compound & space group & system & expt. & theory & remark & result \\
\hline
Hf4CN3 & P4/mmm & (110) surface, 4.5 Å film & - & DFT-PBEsol & - & specific surface energy 1.87 J/m² \\
LiAgCu16 & C2/m & - & - & DFT-PBEsol & - & longitudinal wave velocity of the polycrystalline aggregate 4.943 km/s; polycrystalline shear wave velocity 2.413 km/s; Debye temperature (elastic) 355.7 K \\
SnPt$_3$S$_8$ & - & neutral Pt antisite on the S site (site 1 of 4) in a sheet, supercell of 36 atoms & - & DFT-HSE06 & doubtful & VBM depth below vacuum 6.82 eV \\
AlB$_2$P$_2$As & C2, #5 & - & - & DFT-HSE06 & - & lattice parameter along the a axis 10.78 Å; b-axis length 4.937 Å; c-axis length 7.002 Å \\
Ge$_2$MnSe$_4$ & R$\bar{3}$m, #166 & - & - & DFT (LDA) & - & mean density of states in a window of roughly ±0.4 eV centred on E$_F$ 0.407 states/eV per atom; DOS spin polarization near E$_F$ 25.42 %; maximum site-projected spin moment 3.595 μB \\
Fe$_3$CoNi$_8$ & Cmmm, #65 & neutral vacancy on the Fe sublattice (next to 1 Co and 11 Ni), supercell of 24 atoms & - & DFT-HSE06 & - & mean density of states in a window of roughly ±0.4 eV centred on E$_F$ 0.224 states/eV per atom; DOS spin polarization near E$_F$ -10.97 %; total spin magnetic moment of the cell 31.73 μB; maximum site-projected spin moment 3.432 μB \\
BaFeAl$_3$ & Pm$\bar{3}$m, #221 & neutral C in an interstitial position, supercell of 35 atoms & - & DFT-HSE06 & - & mean density of states in a window of roughly ±0.4 eV centred on E$_F$ 0.261 states/eV per atom \\
Cs2Li3Br5 & C2/m & S substituting for Br (4-fold site), 1 in 15 & - & PET-OMat-S+D3(BJ) (machine-learned potential) & - & ΔE$_{sub}$ 2.66 eV \\
Ru$_2$CoCuAl$_4$ & P4mm, #99 & - & - & HISS & - & magnetization M 0.14 μB per atom \\
M-fergusonite LuNbO$_4$ & - & La atom occupying a Lu lattice site, 1 out of 4 & - & DD-RSH-CAM & - & calculated largest energy gap near the Fermi level 6.494 eV; calculated ε(lowest unoccupied) − ε(highest occupied) 6.494 eV \\
TaNbI$_6$Br$_2$ & C2, #5 & - & - & PET-OMAD-S (machine-learned potential) & doubtful: it includes the strain energy of another functional's geometry & E$_f$ -0.73 eV atom⁻¹ \\
MoCu$_2$Al$_6$ & P$\bar{3}$m1, #164 & W atom occupying a Mo lattice site, 1 out of 4 & - & DFT-r2SCAN & - & ΔE$_{sub}$ 0.68 eV \\
RhPd$_5$ & Cmmm, #65 & (010)-oriented surface, 5.8-Å-thick slab & - & PET-OMAD-S (machine-learned potential) & - & specific surface energy 1.71 J/m² \\
Li$_2$MnZrSe$_4$ & P2/m, #10 & neutral Zr antisite on the Li site (site 1 of 2), 32-atom cell, chemical potentials of the pure elements & - & vdW-DF2 & not the ground state; doubtful: it includes the strain energy of another functional's geometry & defect formation enthalpy ΔH$_f$ 0.93 eV \\
Zr2CuGe4 & Cmcm & (001) surface, 7.5 Å film & - & DFT-PBEsol & - & mean density of states in a window of roughly ±0.2 eV centred on E$_F$ 0.487 states/eV per atom \\
Ga$_5$AlP$_4$As$_2$ & Cm, #8 & - & - & DFT (LDA) & - & electron effective mass 0.11 mₑ \\
L12 TiPd$_3$ & - & Ru atom occupying a Ti lattice site, 1 out of 8 & - & DFT-PBEsol & - & ΔE$_{sub}$ 3.64 eV \\
La3AuAg3 & Imm2 & - & - & MACE-MPA-0 (machine-learned potential) & - & volume per atom 27.2 Å³/atom \\
Ta$_4$MoCr & P4/mmm, #123 & (110)-oriented surface, 6.7-Å-thick slab & - & HSE03 & - & work function 4.76 eV \\
BaCaFeN$_2$ & C2/m, #12 & - & - & PET-OMat-S (machine-learned potential) & not the ground state; without LO-TO splitting & highest Γ-point phonon frequency 630 cm^-1 \\
β-MgMoO$_4$ & - & Hf atom occupying a Mo lattice site (site 1 of 2), 1 out of 4 & - & sX-LDA & - & calculated ε(lowest unoccupied) − ε(highest occupied) 1.817 eV; total spin magnetic moment of the cell 2 μB; maximum site-projected spin moment 0.789 μB \\
BaMgBiF & P4/nmm & - & - & r2SCAN+D3(BJ)-ATM & - & electron effective mass 0.34 mₑ \\
Nb$_2$MoSe$_6$ & C2/m, #12 & freestanding sheet, 1 monolayer & - & r2SCAN+D3(BJ) & - & mean NN distance 2.538 Å; separation of the outermost nuclei along the surface normal 3.541 Å; lattice parameter along the a axis 3.438 Å; b-axis length 17.70 Å \\
La$_2$ZnGa$_3$Al$_4$ & P$\bar{4}$m2, #115 & Sn atom occupying a Ga lattice site (5-fold site), 1 out of 12 & - & DFT-HSE06 & doubtful & ΔE$_{sub}$ 0.80 eV \\
RhPt3 & R-3m & - & - & BEEF-vdW & - & mean density of states in a window of roughly ±0.2 eV centred on E$_F$ 1.860 states/eV per atom; Fermi-surface average of v$_F$ 3.493 10⁵ m/s \\
AsSe$_2$ & C2/m, #12 & - & - & r2SCAN+rVV10 & - & calculated direct band gap 1.233 eV \\
SrAl$_2$Te$_4$ & I422, #97 & (100)-oriented surface, 8.2-Å-thick slab & - & DFT-r2SCAN & - & calculated energy band gap 2.45 eV \\
MnCu2Al Heusler alloy & Fm-3m & - & ordered moment 3.7 μB (for Mn, 77 K, neutron diffraction) & r2SCAN+rVV10 & - & mean density of states in a window of roughly ±0.4 eV centred on E$_F$ 0.318 states/eV per atom; DOS spin polarization near E$_F$ -12.02 %; maximum site-projected spin moment 3.807 μB \\
CoIn8 & P-62m & (10-10) surface, 20.2 Å film & - & DFT-r2SCAN & - & work function 4.20 eV \\
TaW$_4$Mo$_5$ & P4/mmm, #123 & (110)-oriented surface, 8.9-Å-thick slab & - & DFT-HSE06 & doubtful & mean density of states in a window of roughly ±0.2 eV centred on E$_F$ 0.534 states/eV per atom \\
Cs4TeSeO8 & Cmmm & - & - & DFT-HSE06 & doubtful: it includes the strain energy of another functional's geometry & Cs$_2$TeO$_4$–Cs$_2$SeO$_4$ mixing energy (I4/mmm endmembers as reference) -0.185 meV atom⁻¹ \\
CdSe & Fm-3m & Gd substituting for Cd, 1 in 16 & - & PBEsol+U+SOC & - & mean density of states in a window of roughly ±0.4 eV centred on E$_F$ 0.068 states/eV per atom; total spin magnetic moment of the cell 6.962 μB; maximum site-projected spin moment 6.839 μB; largest orbital moment magnitude on any atom 0.007 μB \\